Simulation summary

When Ru2VTi in P4/mmm is calculated with AM05, the DOS within ~0.4 eV of E_F is 1.209 states/eV per atom.
We ran HSE06 hybrid DFT on YB2 in Cmcm and found that its DOS within ~0.2 eV of E_F is 0.283 states/eV per atom.
We ran HSE06+D3(BJ) on GeBiTe3 in R-3 (on the lattice of SiBiTe3) and found that its theoretical VBM–CBM gap is 0.7 eV.
We ran DFT-LDA on ZnCd2Se2Te in I-4m2 and found that its directionally averaged hole effective mass (harmonic mean) is 0.128 mₑ, its Hill-averaged shear modulus G_H is 18.94 GPa, its Hill-averaged Young's modulus is 51.20 GPa, its elastic stiffness constant C11 is 89.22 GPa and its elastic stiffness constant C12 is 33.84 GPa.
When AgLi3Cl4 in R3m (-1% (0001) biaxial strain) is calculated with HSE06 hybrid DFT, the theoretical minimum direct band gap is 4.212 eV.
We ran HSE06 hybrid DFT on Ga2PdCuSr in I-4m2 and found that its theoretical VBM–CBM gap is 0.0 eV.
We ran HSE12 on Ir3WO8 in Immm and found that its V/N is 11 A^3/atom.
When Ti3O in R-3c is calculated with SevenNet-l3i5 (machine-learned potential), the V/N is 14 A^3/atom. Experiment gives Ti3O (P-31c) a volume of 13.72 Å³/atom (diffraction).
When Ni2La2I in P-6m2 is calculated with SCAN, the heat of formation is -0.9 eV per atom.
When SnNi3CoY in P2/m is calculated with PET-OMat-S (machine-learned potential), the polycrystalline transverse sound velocity is 2.752 km/s and the θ_D^el is 369.7 K.
When Pd2Mg in Fd-3m is calculated with HISS (remark: doubtful), the DOS within ~0.2 eV of E_F is 0.448 states/eV per atom.
We ran GGA-PBEsol on MgBa4Te5 in I4/mmm (remark: doubtful) and found that its average high-frequency dielectric constant is 6.985 and its long-wavelength refractive index n_∞ averaged over polarisation directions is 2.643.
When AuPd3Ca2 in R-3m is calculated with GGA-PBEsol, the DOS within ~0.2 eV of E_F is 0.464 states/eV per atom, the Hill-averaged shear modulus G_H is 44.43 GPa, the Hill-averaged Young's modulus is 117.2 GPa, the elastic stiffness constant C11 is 169.0 GPa, the elastic stiffness constant C12 is 72.25 GPa and the elastic stiffness constant C13 is 74.37 GPa.
We ran HSE06 hybrid DFT on W4Si3Ge in C2/m (using the Ti4Si3Ge cell parameters) (remark: doubtful: a control may not isolate what it is meant to, or may not be quite as described) and found that its DOS within ~0.2 eV of E_F is 0.532 states/eV per atom.
We ran r2SCAN meta-GGA on Si7Ge9 in P3m1 (+2.4% [0001] uniaxial strain, lateral dimensions fixed) and found that its lowest optical-branch frequency at the BZ center (negative for an imaginary mode) is 39.73 1/cm.
When BaSr2As2 in P-3m1 is calculated with WC, the V/N is 35 A^3/atom.